DFT results

r2SCAN run on CrSi (space group P2_13) finished: net spin moment = 0.3 μB/atom
vdW-DF3-opt2 run on V5Ge3 (space group I4/mcm) finished: net spin moment = 0.0 μB/atom
vdW-DF3-opt2 run on rock-salt EuS (space group Fm-3m) finished: net spin moment = 3.5 μB/atom [experiment: saturation moment per atom 3.5 μB (powder, SQUID magnetometry)]
B3LYP run on Ni2HfGa (space group Fm-3m) finished: net spin moment = 0.1 μB/atom
HSE06+D3 run on Fe2SiO4 (space group Pnma) (remark: D3 may have made this false; in its own antiferromagnetic order) finished: net spin moment = 0.0 μB/atom
revTPSS run on ScCo2 (space group Fd-3m) finished: net spin moment = 0.6 μB/atom
optB86b-vdW run on B2 ZrIr finished: net spin moment = 0.0 μB/atom
LAK run on Heusler Co2TiSn (space group Fm-3m) finished: net spin moment = 0.5 μB/atom [experiment: saturation moment per atom 0.49 μB (full Heusler)]
vdW-DF3-opt2 run on hcp Gd (remark: in its own antiferromagnetic order) finished: net spin moment = 0.0 μB/atom [experiment: saturation moment per atom 7.63 μB (0 K)]
PBE+U run on hauerite (MnS2) (space group Pa-3) (remark: in its own antiferromagnetic order) finished: net spin moment = 0.0 μB/atom
BLYP run on BaFeSi4O10 (space group P4/ncc) finished: net spin moment = 0.2 μB/atom
PBE run on C14 ScFe2 (space group P6_3/mmc) finished: net spin moment = 0.9 μB/atom [experiment: net moment 0.773 μB/atom (at 4 K, from magnetisation isotherms, on a powder)]